Calculated properties

formula  space group  system  experiment  theory  remark  result
trigonal PdNiSi  P3m1  +1.5% strain along the [1-100] axis, no transverse cell relaxation  -  PBEsol  -  average DOS within approximately ±0.2 eV of the Fermi level 0.508 states/eV per atom; strain energy 2.215 meV atom⁻¹; uniaxial normal stress (compression negative) 4.039 GPa
hexagonal MoCo  P-6m2  -  -  r²SCAN  -  average DOS within approximately ±0.2 eV of the Fermi level 0.991 states/eV per atom; average Fermi velocity 3.957 10⁵ m/s; spin polarization ratio near the Fermi energy -14.04 %; max. atomic spin moment m<sub>s</sub> 1.046 μB
trigonal B<sub>2</sub>NAs  P3m1  in the unit cell of B<sub>2</sub>NP  -  LDA  -  average DOS within approximately ±0.2 eV of the Fermi level 0.074 states/eV per atom; G<sub>H</sub> 177.5 GPa; Young's modulus E in the Hill approximation 439.9 GPa; second-order elastic constant C<sub>11</sub> 488.7 GPa; second-order elastic constant C<sub>12</sub> 151.7 GPa; second-order elastic constant C<sub>13</sub> 127.2 GPa
HfTa2NbN4  P-6m2  -  -  r²SCAN  -  average DOS within approximately ±0.2 eV of the Fermi level 0.197 states/eV per atom
MnP-type NiSi  Pnma  under biaxial strain of -2.4% in the (010) plane  -  PBEsol  -  average DOS within approximately ±0.2 eV of the Fermi level 0.239 states/eV per atom; half-trace of the in-plane stress tensor (compression negative) -4.042 GPa
rock-salt TiN  Fm-3m  +1.5% uniaxial deformation along [001]  -  PBEsol  -  average DOS within approximately ±0.2 eV of the Fermi level 0.411 states/eV per atom; average Fermi velocity 7.178 10⁵ m/s; strain energy 3.192 meV atom⁻¹; uniaxial normal stress (compression negative) 7.827 GPa
hexagonal Ga<sub>2</sub>SbI  P-6m2  -  -  LDA  -  average DOS within approximately ±0.2 eV of the Fermi level 0.352 states/eV per atom
cubic NbN  -  -  shear modulus 165 GPa (Voigt average of elastic constants measured by neutron scattering), Young's modulus 400 GPa (sound velocity), C11 608 GPa (295 K, neutron scattering), C12 134 GPa (295 K, neutron scattering), C44 117 GPa (295 K, neutron scattering)  PBE  -  average DOS within approximately ±0.2 eV of the Fermi level 0.497 states/eV per atom; G<sub>H</sub> 128.2 GPa; Young's modulus E in the Hill approximation 338.3 GPa; second-order elastic constant C<sub>11</sub> 658.0 GPa; second-order elastic constant C<sub>12</sub> 139.1 GPa; second-order elastic constant C<sub>44</sub> 76.58 GPa
cubic Ac<sub>2</sub>ZnSn  Fm-3m  under biaxial strain of +0.5% in the (001) plane  -  PBEsol  -  average DOS within approximately ±0.2 eV of the Fermi level 0.881 states/eV per atom; average Fermi velocity 3.711 10⁵ m/s; strain energy 0.251 meV atom⁻¹; half-trace of the in-plane stress tensor (compression negative) 0.238 GPa
cubic HfN  Fm-3m  in the unit cell of TiN  -  AM05  -  average DOS within approximately ±0.2 eV of the Fermi level 0.240 states/eV per atom; average Fermi velocity 13.04 10⁵ m/s
hexagonal RhCo  P-6m2  under biaxial strain of -2.4% in the (10-10) plane  -  PBEsol  -  average DOS within approximately ±0.2 eV of the Fermi level 1.341 states/eV per atom; average Fermi velocity 3.125 10⁵ m/s; spin polarization ratio near the Fermi energy 10.40 %; max. atomic spin moment m<sub>s</sub> 1.772 μB; strain energy 21.46 meV atom⁻¹; half-trace of the in-plane stress tensor (compression negative) -11.72 GPa
trigonal TiCrSb<sub>2</sub>  P-3m1  -  -  PBE  doubtful  average DOS within approximately ±0.2 eV of the Fermi level 0.501 states/eV per atom; spin polarization ratio near the Fermi energy -11.85 %
monoclinic TiNbMoSi<sub>6</sub>  P2  under biaxial strain of +2.25% in the (001) plane  -  WC  -  average DOS within approximately ±0.2 eV of the Fermi level 0.337 states/eV per atom
Ni3Pd  Fm-3m  -  -  LDA  -  average DOS within approximately ±0.2 eV of the Fermi level 1.857 states/eV per atom; average Fermi velocity 2.097 10⁵ m/s; spin polarization ratio near the Fermi energy -55.77 %; max. atomic spin moment m<sub>s</sub> 0.596 μB
tetragonal Pb<sub>2</sub>NbTiO<sub>6</sub>  P4/mmm  -  -  PBE  -  average DOS within approximately ±0.2 eV of the Fermi level 0.255 states/eV per atom
hexagonal LiZn<sub>3</sub>B  P6/mmm  at 6 GPa  -  WC  -  average DOS within approximately ±0.2 eV of the Fermi level 0.231 states/eV per atom